First-principles data

| crystal | space group | system | measured | theory | result |
|---|---|---|---|---|---|
| CuO | P6<sub>3</sub>mc | Cl atom occupying an O lattice site, 1 of 18 replaced | - | DFT (PBEsol) | a 3.114 Å; lattice parameter c 5.378 Å; average distance from the dopant site to its 4 nearest neighbors 2.347 Å; volumetric strain based on volume per atom 2.979 % |
| TlGaSeTe | P63mc | - | - | PBE+D3(BJ) | a 4.067 Å; lattice parameter c 16.68 Å; crystal density 6.682 g/cm³; nearest-neighbor distance averaged over all atoms 2.657 Å; average interlayer distance d 8.340 Å |
| low cristobalite (SiO<sub>2</sub>) | - | B atom occupying a Si lattice site, 1 of 8 replaced | - | DFT-LDA | a 4.869 Å; lattice parameter c 6.677 Å; average distance from the dopant site to its 4 nearest neighbors 1.446 Å; volumetric strain based on volume per atom -6.411 % |
| wurtzite AlSb | - | - | AlSb (zincblende, F-43m): density = 4.22 g/cm³ | DFT (PBE) | a 4.387 Å; lattice parameter c 7.214 Å; crystal density 4.108 g/cm³; nearest-neighbor distance averaged over all atoms 2.690 Å; mean separation ⟨d⟩ between aluminum and its 4 closest neighbors 2.693 Å |
| AlGaNP | R3m | Ge atom occupying an Al lattice site, 1 of 7 replaced | - | DFT (PBE) | a 3.568 Å; lattice parameter c 17.53 Å; mean nearest-neighbor distance d<sub>NN</sub> of the dopant site 1.933 Å; volumetric strain based on volume per atom 1.029 % |
| Ga<sub>3</sub>InN<sub>4</sub> | Cm | - | - | DFT (PBEsol) | a 12.06 Å; length of lattice vector b 3.263 Å; lattice parameter c 5.674 Å; crystal density 6.391 g/cm³; nearest-neighbor distance averaged over all atoms 1.967 Å; mean separation ⟨d⟩ between indium and its 4 closest neighbors 2.106 Å |
| Au<sub>3</sub>Sb<sub>4</sub>Sn<sub>2</sub> | P-3m1 | Ga atom occupying a Sb lattice site (site 2 of 2), dopant: Ga, 25% | - | DFT (PBEsol) | a 4.677 Å; lattice parameter c 11.57 Å; average distance from the dopant site to its 4 nearest neighbors 2.807 Å; volumetric strain based on volume per atom -4.312 % |
| Zn<sub>2</sub>CdMgO<sub>4</sub> | Pm | Li atom occupying a Zn lattice site (site 2 of 2), 1 of 8 replaced | - | DFT (PBE) | a 5.442 Å; length of lattice vector b 3.350 Å; lattice parameter c 5.827 Å; average distance from the dopant site to its 4 nearest neighbors 2.002 Å; volumetric strain based on volume per atom -0.982 % |
| TaS | P-6m2 | - | TaS (phase not stated): density = 9.2 g/cm³ | DFT (PBE) | a 3.273 Å; lattice parameter c 3.344 Å; crystal density 11.40 g/cm³; nearest-neighbor distance averaged over all atoms 2.523 Å; min. internuclear distance 2.523 Å |
| NiSi | - | (001) slab, approximately 8 Å thick | - | DFT (PBE) | a 3.351 Å; length of lattice vector b 5.190 Å; nearest-neighbor distance averaged over all atoms 2.283 Å; thickness excluding van der Waals radii 7.138 Å |
| beta-NiAl | - | Ga atom occupying an Al lattice site, 1 of 16 replaced | - | r2SCAN meta-GGA | a 2.863 Å; average distance from the dopant site to its 8 nearest neighbors 2.483 Å; volumetric strain based on volume per atom 0.128 % |
| ordered InAl₀.₅Ga₀.₅O₃ | R3, no. 146 | - | - | DFT (PBEsol) | a 5.209 Å; lattice parameter c 13.59 Å |
| iridarsenite (IrAs2) | P21/c | - | a = 6.055, b = 6.072, c = 6.159 Å (powder, on the paper's own axes), density = 10.86 g/cm³ (300 K) | r2SCAN meta-GGA | a 6.093 Å; length of lattice vector b 6.099 Å; lattice parameter c 6.193 Å; crystal density 10.71 g/cm³; nearest-neighbor distance averaged over all atoms 2.444 Å; ∠(a, c) of the conventional cell 112.9 ° |
| Cs<sub>2</sub>SiP<sub>2</sub> | Ibam | - | a = 7.462, b = 14.127, c = 6.196 Å (diffraction, on the paper's own axes) | DFT (PBEsol) | a 7.400 Å; length of lattice vector b 14.09 Å; lattice parameter c 6.159 Å; crystal density 3.679 g/cm³; nearest-neighbor distance averaged over all atoms 2.752 Å; mean separation ⟨d⟩ between phosphorus and its 2 closest neighbors 2.285 Å |
| GeSi2N4 | Pm | Al substituting for Ge (site 1 of 2), 1 in 4 | - | DFT (PBEsol) | a 7.770 Å; length of lattice vector b 2.963 Å; lattice parameter c 7.773 Å; average distance from the dopant site to its 4 nearest neighbors 1.831 Å; volumetric strain based on volume per atom 0.311 % |
| Al | - | (0001) slab, approximately 12 Å thick | - | DFT (PBE) | a 2.854 Å; nearest-neighbor distance averaged over all atoms 2.854 Å; thickness excluding van der Waals radii 9.490 Å |
| Ti4HgPbC2 | P-6m2 | - | - | DFT (PBEsol) | a 3.136 Å; lattice parameter c 13.88 Å |
| B<sub>2</sub>TaNbO<sub>8</sub> | I-4m2 | - | - | DFT (PBE) | a 6.281 Å; lattice parameter c 5.519 Å |
| cubic ScN | - | - | a = 4.502 Å (rocksalt) | r2SCAN meta-GGA | a 4.510 Å |
| NaO | P31m | P substituting for O (site 1 of 2), 1 in 18 | - | r2SCAN meta-GGA | a 6.278 Å; lattice parameter c 4.499 Å; mean nearest-neighbor distance d<sub>NN</sub> of the dopant site 1.645 Å; volumetric strain based on volume per atom 6.156 % |
| SnGeBi<sub>4</sub>Se<sub>8</sub> | Cm | - | - | r2SCAN+D3(BJ) | a 26.98 Å; length of lattice vector b 4.106 Å; lattice parameter c 7.114 Å; crystal density 7.019 g/cm³; nearest-neighbor distance averaged over all atoms 2.819 Å; ∠(a, c) of the conventional cell 95.05 ° |
| ZnMnSe<sub>2</sub> | R3m | - | - | DFT (PBE) | a 4.114 Å; lattice parameter c 40.48 Å |
| InN | F-43m | Ge substituting for In, 1 in 16 | - | DFT (PBE) | a 5.024 Å; average distance from the dopant site to its 4 nearest neighbors 1.934 Å; volumetric strain based on volume per atom -1.653 % |
| Al<sub>3</sub>InMg<sub>2</sub>O<sub>8</sub> | Cm | - | - | DFT (PBE) | a 16.93 Å; length of lattice vector b 3.204 Å; lattice parameter c 5.576 Å |